CH6LiN5O5 (P21/c): theory against experiment

Volume
- calculated, r2SCAN+rVV10: 9.46 Å³/atom
- experiment: 10.04 Å³/atom (200 K, diffraction)